PBE+D3 gives O$_4$SiSn (C2) (-3% axial strain in the [001] direction) a theoretical band gap of 2.95 eV.

PBE0@PBE predicts that BiLiSe$_2$ (R$\bar{3}$m) has a theoretical smallest direct gap of 1.975 eV.

PET-OMat-S (machine-learned potential) predicts that CSiSnV (Pmm2) (remark: not the ground state; without LO-TO splitting) has a highest zone-center phonon frequency of 798 cm⁻¹.

PBE+D3(BJ) gives Mo$_2$S$_3$Se$_5$W$_2$ (P3m1) (at 8 gigapascals) a change in volume of -9.610 %.

r²SCAN gives bcc Nb (at 2 gigapascals) a density of states within about 0.2 eV of the Fermi level of 1.453 states/eV per atom and a mean Fermi velocity of 5.829 10⁵ m/s.

LAK predicts that PtCd2Zn (P4/mmm) has a density of states within about 0.2 eV of the Fermi level of 0.312 states/eV per atom and a mean Fermi velocity of 10.54 10⁵ m/s.

r²SCAN predicts that NbO$_4$Ta (Cmmm) (at 12 gigapascals) has a density of states within about 0.2 eV of the Fermi level of 0.430 states/eV per atom.

GGA-PBE predicts that hexagonal delafossite CuO$_2$Sc (biaxial ε$_∥$ = -0.8%, (0001) plane) has a volume of 12.9 Å³ per atom. In experiments on unstrained CuO2Sc (P63/mmc), the volume is 12.79 Å³/atom (250 K, diffraction).

rigid-ion Morse (force field) gives rutile GeO2 (P42/mnm) (-3.6% uniaxial strain along [001]) a volume of 9.3 Å³ per atom. Experiment gives unstrained GeO2 (P42/mnm) a volume of 9.20 Å³/atom (diffraction).

r2SCAN+rVV10 predicts that HfS$_3$ (P2$_1$/m) has a volume of 20.3 Å³ per atom.

GGA-PBEsol predicts that AgCrTe$_2$ (R3m) has a density of states within about 0.2 eV of the Fermi level of 0.192 states/eV per atom, a mean Fermi velocity of 2.882 10⁵ m/s, a spin polarisation near the Fermi level of 74.73 % and a largest spin moment on one atom of 3.028 μB.

GGA-PBE predicts that orthorhombic HNaO (-1.5% strain along [100], no Poisson relaxation) has a mean distance to the nearest neighbour of 1.427 Å, a shortest distance from Na to its first shell of neighbours of 2.341 Å and a longest distance from Na to its first shell of neighbours of 2.429 Å.